DFT results

rhombohedral antimony (R$\bar{3}$m, rhombohedral), +2% biaxial strain parallel to (0001), zero out-of-plane strain | optB88-vdW | energy relative to the unstrained cell: 8.812 meV/atom | mean in-plane stress, positive in tension: 2.105 GPa
vacancy-ordered double perovskite cesium hexachloroplumbate(IV) | PBEsol+D3(BJ) | volume: 29 Å³/atom; vs expt.: volume 31.38 Å³/atom (diffraction)
ZB gallium(III) arsenide, +4.5% isotropic strain within the (001) plane | DFT (PBEsol) | bulk modulus: 55 GPa; vs expt.: unstrained GaAs (F-43m): bulk modulus 76.9 GPa
rhombohedral mercury(II) bromide (R$\bar{3}$m, rhombohedral) | vdW-DF | calculated smallest direct gap: 2.032 eV; vs expt.: HgBr2 (Cmc21): band gap 3.5 eV
hexagonal trititanium aluminide (P6$_3$/mmc, hexagonal) | DFT (PBEsol) | bulk modulus: 122 GPa; vs expt.: bulk modulus 113 GPa
Sc3Rh2Au (P-3m1) | PET-OMAD-S (machine-learned potential) | shear modulus (Hill average): 34.99 GPa | Young's modulus (Hill average): 96.24 GPa | highest zone-centre vibration of the computed cell: 253.9 cm⁻¹ | energy of mixing from ScRh and ScAu in the Pm-3m structure: 45.1 meV/atom | Poisson's ratio (Hill average): 0.375 | longitudinal speed of sound in a polycrystal: 4.480 km/s
zincblende cadmium sulphide (F$\bar{4}$3m, cubic), +1.5% isotropic strain within the (001) plane | Stillinger-Weber (force field) | volume: 25 Å³/atom; vs expt.: unstrained CdS (F-43m): volume 24.81 Å³/atom (diffraction)
B11 TiAu | r2SCAN meta-GGA | phonon-limited resistivity at 300 K: 16 μΩ cm